Calculated properties

r2SCAN meta-GGA run on Sc4Co2Rh [R-3m] finished: volume = 17.6 Å^3/atom
r2SCAN+U run on SrUF6 [Fm-3m] finished: volume = 24.4 Å^3/atom
r2SCAN+rVV10 run on ordered RbK0.5Li0.5Te [Ibam, #72] finished: volume = 38.0 Å^3/atom
r2SCAN+rVV10 run on C13H12N2O4S2 [P-1] finished: volume = 10.6 Å^3/atom
r2SCAN meta-GGA run on Zn3AgRb4F12 [Im-3m, #229] finished: volume = 14.6 Å^3/atom
r2SCAN+rVV10 run on LiUBr2Cl4 [C2] finished: volume = 27.7 Å^3/atom
r2SCAN meta-GGA run on Sr4Mg3Al [P4/mmm] finished: volume = 35.2 Å^3/atom
r2SCAN+U run on LiCuPtO4 [Imma] finished: volume = 11.0 Å^3/atom
r2SCAN+rVV10 run on C6H8ClN3O5 [P-1, #2] finished: volume = 9.6 Å^3/atom; vs measured: volume = 10.70 Å³/atom (298 K, diffraction)
r2SCAN meta-GGA run on Ta2Rh3Ir3 [Pmmm] finished: volume = 14.6 Å^3/atom
r2SCAN meta-GGA run on Cs2Ge4O9 (cesium tetragermanate) [P63/m, #176] finished: volume = 15.0 Å^3/atom
r2SCAN+rVV10 run on C14H14O3 [P-1, #2] finished: volume = 8.3 Å^3/atom
r2SCAN+U run on Pu2ScLiO8 [Cmmm, #65] finished: volume = 12.6 Å^3/atom
r2SCAN+rVV10 run on In3Tl5Se8 [P-42m, #111] finished: volume = 28.0 Å^3/atom
r2SCAN+rVV10 run on ordered Mg0.5Hg0.25Cd0.25Se [I-42m, #121] finished: volume = 27.3 Å^3/atom
r2SCAN meta-GGA run on Zn4Pd2Ca3 [C2/m, #12] finished: volume = 20.9 Å^3/atom
r2SCAN meta-GGA run on SnAgLa6 [I4/mmm, #139] finished: volume = 32.6 Å^3/atom
r2SCAN meta-GGA run on PaCrS4 [C2/c, #15] finished: volume = 23.1 Å^3/atom
r2SCAN meta-GGA run on Bi2Ag2S3Cl2 [P-1, #2] finished: volume = 24.4 Å^3/atom; vs measured: volume = 23.71 Å³/atom (diffraction)
r2SCAN meta-GGA run on Rh6Ce2H [Fm-3m, #225] finished: volume = 14.8 Å^3/atom
r2SCAN+rVV10 run on Pa3LiCs3Se8 [R-3m, #166] finished: volume = 34.5 Å^3/atom
r2SCAN meta-GGA run on Ag5Y4La [P4/mmm, #123] finished: volume = 24.6 Å^3/atom
r2SCAN meta-GGA run on ordered EuCo2Ge0.5Si1.5 [P4mm, #99] finished: volume = 15.6 Å^3/atom
r2SCAN meta-GGA run on Sn2CuPdMg2Li2 [P-4m2, #115] finished: volume = 16.6 Å^3/atom
r2SCAN+rVV10 run on C16H18NPS2 [P-1, #2] finished: volume = 10.2 Å^3/atom
r2SCAN+U run on Mn4CaSr6O13 [P21, #4] finished: volume = 13.8 Å^3/atom
r2SCAN meta-GGA run on NdPd2Si [Pnma] finished: volume = 18.5 Å^3/atom
r2SCAN meta-GGA run on Ga7PtCa2 [P-4m2, #115] finished: volume = 19.2 Å^3/atom
r2SCAN meta-GGA run on TiNi2Cu [Pmmn] finished: volume = 11.8 Å^3/atom
r2SCAN meta-GGA run on Ga2PtPdBa [I-4m2, #119] finished: volume = 21.9 Å^3/atom
r2SCAN+U+rVV10 run on VBe2CsCl8 [R-3, #148] finished: volume = 23.3 Å^3/atom
r2SCAN meta-GGA run on Re3P4 [C2/m, #12] finished: volume = 14.6 Å^3/atom